At the DFT-PBEsol level, a (001) slab of sodium gallium germanide Na5GaGe2 [P2_1/m] (8.1 Å film) shows a surface energy γ of 0.30 J/m^2.

According to DFT-HSE06, Hf replacing vanadium (Hf(V)) in L12 VCo3 (1 in 8) has an electronic DOS in a window of about ±0.4 eV centered on the Fermi energy of 0.311 states/eV per atom.

At the DD-RSH-CAM level, Cd substituting for Zr in monoclinic ZrO2 [P21/c] (1 in 8) shows a calculated largest E_g near the Fermi energy of 3.314 eV, a calculated E_LUMO − E_HOMO of 2.108 eV, a total magnetization of the cell of 2 μB and a max. atomic spin moment m_s of 0.770 μB. Experimentally, undoped ZrO2 (P21/c) has a band gap of 5.5 eV.

According to HSE06+D3, a two-dimensional crystal of ordered W0.5Mo0.5SSe [P2/m] (2 layers) has a cleaving energy of 0.39 J/m^2.

According to mBEEF, the titanium ruthenium boride Ti2RuB2 [P4/mbm] (remark: doubtful: it includes the strain energy of another functional's geometry) has a formation energy of -0.91 eV per atom.

According to optB88-vdW, a two-dimensional crystal of TaSiTe [P4/nmm] (3 layers) has an E_vac − E_F of 4.31 eV.

At the HSE06+D3(BJ) level, a neutral missing I atom (VI) (site 2 of 2) in SnI2O6F2 [P2_1] (44-atom cell) shows a calculated E_LUMO − E_HOMO of 3.211 eV, a total magnetization of the cell of 1 μB and a max. atomic spin moment m_s of 0.347 μB.

At the r2SCAN+SOC level, the (11-20) surface of Ta6Nb [R-3] (12.3 Å film) shows an E_vac − E_F of 4.21 eV.

At the DFT-PBEsol level, Ba replacing Sr (BaSr) in ordered Sr0.75Ca0.25Se [Pm-3m] (1 in 12) shows a substitution energy E_sub of 0.29 eV.

At the TPSS level, a (100) slab of potassium bismuth oxide KBiO2 [C2/c] (6.4 Å film) shows an electron affinity χ of 2.37 eV.

At the DFT-HSE06 level, Cd2STe [R3m] shows a calculated largest E_g near the Fermi energy of 0.755 eV and a calculated E_LUMO − E_HOMO of 0.755 eV.

According to DFT-PBEsol, the (010) surface of ZrMnGe [Pnma] (5.6 Å film) has a surface energy γ of 2.27 J/m^2.

According to r2SCAN+rVV10, Hg replacing Al (HgAl) (6-fold site) in intermetallic Nb6Al7 [R-3m] (1 in 28) has an electronic DOS in a window of about ±0.4 eV centered on the Fermi energy of 0.547 states/eV per atom.

At the DFT-r2SCAN level, As replacing Te (AsTe) in ordered Cd0.75Zn0.25Se0.5Te0.5 [Amm2] (1 in 8) shows a length of lattice vector a of 4.326 Å, a cell length b of 8.813 Å, a lattice parameter c of 12.51 Å, an avg. dopant–NN distance (4 neighbors) of 2.551 Å and a volume change per atom of -1.573 %.

According to DFT-r2SCAN, Pb substituting for Cu in NaCuMnSe2 [Cm] (1 in 6) has a length of lattice vector a of 7.100 Å, a cell length b of 4.229 Å, a lattice parameter c of 7.289 Å, an avg. dopant–NN distance (7 neighbors) of 3.031 Å and a volume change per atom of 5.373 %.

According to HISS+SOC, ordered Sc3Te0.5Se0.5 [Amm2] has a volume of 22.5 Å³/atom.

At the DFT-HSE06 level, the (100) surface of TaNb6Mo2 [C2/m] (4.9 Å film) shows a calculated E_gap of 0.00 eV.

At the DFT-PBEsol level, a neutral Zn-on-Al antisite in Zn3Al [I4/mmm] (32-atom cell) shows an electronic DOS in a window of about ±0.4 eV centered on the Fermi energy of 0.300 states/eV per atom.

According to r2SCAN+SOC, a (11-20) slab of rubidium bismuth fluoride RbBiF6 [R-3] (15.7 Å film) has an ionization energy of 10.21 eV.

At the DFT-r2SCAN level, Pt2Ni3CuAl6 [Amm2] shows a length of lattice vector a of 2.938 Å, a cell length b of 5.955 Å and a lattice parameter c of 17.60 Å.

According to HISS, ordered Hf0.5Zr0.5N [P-6m2] has a bulk elastic modulus of 286 GPa.

According to DFT-HSE06, Co substituting for Fe in FeF3 [I41/amd] (1 in 8) has a calculated largest E_g near the Fermi energy of 3.655 eV, a calculated E_LUMO − E_HOMO of 3.655 eV, a total magnetization of the cell of 1 μB and a max. atomic spin moment m_s of 4.276 μB.

According to DFT-r2SCAN, a neutral missing In atom (VIn) (site 5 of 7) in In7P3As3Sb [Imm2] (28-atom cell) has a mean outward displacement of first-shell atoms from the defect site of -0.151 Å and a maximum atomic displacement in the host lattice of 0.214 Å.

At the PET-OMat-S (machine-learned potential) level, Al2Mo3W2 [R-3m] shows a c44 of 61.68 GPa, a Γ-point frequency of the computational cell's topmost phonon branch of 315.4 1/cm, a ΔE_mix vs. R-3m Al2W5 and R-3m Al2Mo5 of -31.80 meV per atom, a Poisson's ratio (Hill) of 0.325, a polycrystalline longitudinal elastic wave velocity v_l of 5.352 km s⁻¹ and a transverse sound velocity v_t of the polycrystalline aggregate of 2.727 km s⁻¹.